First-principles data

crystal & space group & case & lab value & functional & remark & result \\
\hline
Ni$_3$O$_4$ spinel & - & - & - & PBEsol & doubtful & magnetic moment per atom 0.00 μB/atom \\
δ-molybdenum mononitride & P6$_3$mc & uniaxially strained by +1% along [0001] & unstrained MoN (P63mc): volume 10.01 Å³/atom (diffraction) & PBE & - & V/N 10.2 Å3/atom \\